DFT results

Calculations on cubic BAs [F-43m, No. 216] (at 10 GPa) with GFN1-xTB (tight binding) yield a computed band gap of 1.1 eV. In experiments on BAs (cubic, F-43m) at ambient pressure, the band gap is 1.81 eV.

With revPBE, we obtain for W3Nb [Pm-3m, No. 221] a computed band gap of 0.0 eV.

With WC, we obtain for L12 NaPb3 a computed band gap of 0.0 eV. As measured, it has a band gap of 0 eV (cubic, a metal, no gap).

Calculations on GaBAs2 [P-4m2, No. 115] (-3.6% uniaxial strain along [110]) with LDA yield a computed band gap of 0.0 eV.

Calculations on ordered Ga0.5Al0.5N [R3m, No. 160] with HSE06@PBE yield a computed band gap of 4.0 eV.

With PBE, we obtain for MgCu2-type SrAl2 [Fd-3m, No. 227] a computed band gap of 0.0 eV.

With PBE, we obtain for ZnTe (+0.5% biaxial strain in the (111) plane) a computed band gap of 1.3 eV. Experimentally, unstrained ZnTe (cubic, F-43m) has a band gap of 2.26 eV (300 K).

With GW (G0W0 from PBEsol), we obtain for InBN2 [P-4m2, No. 115] (+1% biaxial strain in the (001) plane) a computed band gap of 1.7 eV.

Calculations on wurtzite ZnO [P63mc] (at 8 GPa) with PBE yield a computed band gap of 0.8 eV. In the lab, ZnO (P63mc) at ambient pressure shows a band gap of 3.37 eV (powder, 10 K, photoluminescence).

With PBE0@PBE, we obtain for ordered Cs0.5K0.5F [P4/mmm, No. 123] a computed band gap of 7.8 eV.

With HSE06, we obtain for rhombohedral Al4C3 [R-3m, No. 166] (+1.6% uniaxial strain along [0001]) a computed band gap of 2.2 eV. When unstrained Al4C3 (R-3m) is measured, the band gap is 2.3 eV (single crystal, optical absorption).

With mBJ, we obtain for LiN3 [R-3m] a computed band gap of 4.6 eV.

Calculations on B1 SrS with r2SCAN yield a computed band gap of 2.9 eV. As measured, SrS (Fm-3m) has a band gap of 4.1 eV.

Calculations on LuNi2Ge2 [I4/mmm, No. 139] with r2SCAN yield a computed band gap of 0.0 eV.

Calculations on rock-salt RbCl with PBEsol yield a computed band gap of 4.9 eV. As measured, it has a band gap of 8.2 eV (NaCl type).

Calculations on fcc Ba with AM05 yield a computed band gap of 0.0 eV. In experiments on Ba (Im-3m), the band gap is 0 eV (a metal, no gap).

With RPBE, we obtain for CsAu [Pm-3m, No. 221] (-0.5% biaxial strain in the (001) plane) a computed band gap of 1.0 eV. As measured, unstrained CsAu (Pm-3m) has a band gap of 2.5 eV.

Calculations on InGaAlN3 [P3m1, No. 156] with GW (G0W0 from PBE) yield a computed band gap of 1.7 eV.

Calculations on tiemannite (HgSe) with PBE0 yield a computed band gap of 0.0 eV. When HgSe (F-43m) is measured, the band gap is 0.0 eV (zero-gap material).

Calculations on zinc-blende ZnS with HSE06@PBE yield a computed band gap of 3.4 eV. As measured, it has a band gap of 3.7 eV (sphalerite, 0 K).

With LDA, we obtain for BaAlSiH [Cm, No. 8] a computed band gap of 0.6 eV.

Calculations on wurtzite GeC [P6_3mc, No. 186] with GFN1-xTB (tight binding) yield a computed band gap of 3.0 eV.

With r2SCAN, we obtain for argutite (GeO2) (+4.5% biaxial strain in the (100) plane) a computed band gap of 1.5 eV. Measurements on unstrained GeO2 (rutile, P42/mnm) find a band gap of 4.68 eV (10 K, optical absorption).

Calculations on macedonite (PbTiO3) (+2% biaxial strain in the (001) plane, other dimensions held) with PBEsol yield a computed band gap of 1.8 eV.